Calculated properties

HSE06@PBE gives ordered Ge0.5Si2.5N4 (Pm, No. 6) (-0.75% (100) biaxial strain) a calculated lowest direct band-gap energy E_dir of 6.004 eV.
PBE gives La2AuZn intermetallic (P4/mmm, No. 123) (+1.6% (001) biaxial strain) a calculated electronic band gap of 0.0 eV.
optB88-vdW gives Ag2CuSn intermetallic (Pm, No. 6) a density of states N(E) averaged over approximately EF ± 0.2 eV of 0.271 states/eV per atom.
GFN1-xTB (tight binding) gives Ge2Si3 (C2/m) (-1% biaxial strain in the (001) plane) a cell volume per atom of 23 Å³/atom.
PBE+U predicts that the silver nickel rhodium fluoride AgNiRhF6 (P4_2nm, No. 102) has a lattice parameter along the a axis of 5.001 Å and a unit-cell edge length c of 9.810 Å.
PBE gives the lanthanum mercury lead silicide La2HgPbSi2 (Imm2, No. 44) a density of states N(E) averaged over approximately EF ± 0.2 eV of 0.379 states/eV per atom.
LDA predicts that the hafnium zirconium titanium oxide Hf2ZrTiO8 (Pmm2, No. 25) (under an applied pressure of 4.5 GPa) has an average electron effective mass of 2.01 m₀.
SCAN gives PbCdSSe (P3m1, No. 156) a calculated lowest direct band-gap energy E_dir of 1.130 eV.
PBE gives Cd5PbS5Se (P3m1) (at 0.5 GPa) an average electron effective mass of 0.22 m₀.
rSCAN predicts that the hafnium titanium vanadium oxide Hf2TiVO8 (P2/m, No. 10) (remark: doubtful) has an average electron effective mass of 2.40 m₀.
PBE gives cubic BaRuO3 a ρ_calc of 7.189 g/cm^3, a mean nearest-neighbour (NN) spacing of 2.190 Å, a lattice parameter along the a axis of 4.044 Å and an average of the 12 shortest interatomic distances from the Ba site of 2.860 Å. Experiment gives it a = 4.006 Å (powder X-ray diffraction).
PBE+D3(BJ) predicts that WReS2Se2 (Pm, No. 6) (+1.5% (001) biaxial strain) has a density of states N(E) averaged over approximately EF ± 0.4 eV of 0.411 states/eV per atom, a strain-induced change in total energy of 3.818 meV per atom and an average in-plane normal stress (+ tensile, − compressive) of 2.184 GPa.
revPBE predicts that klockmannite CuSe (P6_3/mmc, No. 194) has a density of states N(E) averaged over approximately EF ± 0.4 eV of 0.341 states/eV per atom.
PBE+U predicts that the potassium chromium manganese oxide KCr4Mn3O12 (Im-3, No. 204) has a largest local magnetic moment (spin contribution) of 3.940 μ_B.
vdW-DF2 gives Li3Bi (P63/mmc) a lowest optical phonon frequency at Γ (imaginary shown as negative) of 42.10 cm-1.
LDA+U predicts that the nickel chloride NiCl2 (R-3m, No. 166) (lattice parameters set to NiBr2 values) has a net magnetic moment μ of 0.7 Bohr magnetons per atom.